SCAN gives Mg2SSe (R3m) a calculated band gap of 3.4 eV.

Experimentally, C (diamond, Fd-3m) has a band gap of 5.47 eV (undoped). r²SCAN predicts that cubic diamond (C) ((001) biaxial strain, ε = +3.6%) has a calculated band gap of 3.0 eV.

GGA-PBEsol predicts that Pb2ZrTaO6 (P4/mmm) ((001) biaxial strain, ε = -0.75%) has a calculated band gap of 0.0 eV.

revPBE gives GaAlAs2 (F-43m) a calculated band gap of 0.9 eV.

HSE06@PBE gives GeC4Si3 (P3m1) (P = 5 GPa) a calculated band gap of 2.0 eV.

HSE06@PBE gives MgZnGe2O6 (R3) (uniaxial strain ε = +1.6% along [0001]) a calculated band gap of 4.8 eV.

GW (G0W0@PBE) gives CsSrBr3 (P1) (P = 2 GPa) a calculated band gap of 6.4 eV.

In experiments on Ga2S3 (Cc) at ambient pressure, the band gap is 3.2 eV. GW (G0W0@PBE) predicts that Ga2S3 (Imm2) (P = 4 GPa) has a calculated band gap of 2.8 eV.

When CaTiO3 (Pnma) at ambient pressure is measured, the band gap is 3.49 eV. GGA-PBEsol predicts that cubic CaTiO3 (Pm-3m) (P = 4 GPa) has a calculated band gap of 1.9 eV.

When WMoS2Se2 (alloy, P63/mmc) is measured, the optical gap is 1.74 eV (nanostructure, UV-Vis absorbance). GGA-PBE gives WMoS2Se2 (P3m1) (under +3.6% shear between [11-20] and [0001]) a calculated band gap of 0.6 eV.

In the lab, unstrained BaTiO3 (P4mm) shows a band gap of 3.2 eV. GGA-PBE gives tetragonal BaTiO3 (P4mm) (+1.5% biaxial strain in the (100) plane) a calculated band gap of 1.9 eV.

WC gives PdCd2 (I4/mcm) a calculated band gap of 0.0 eV.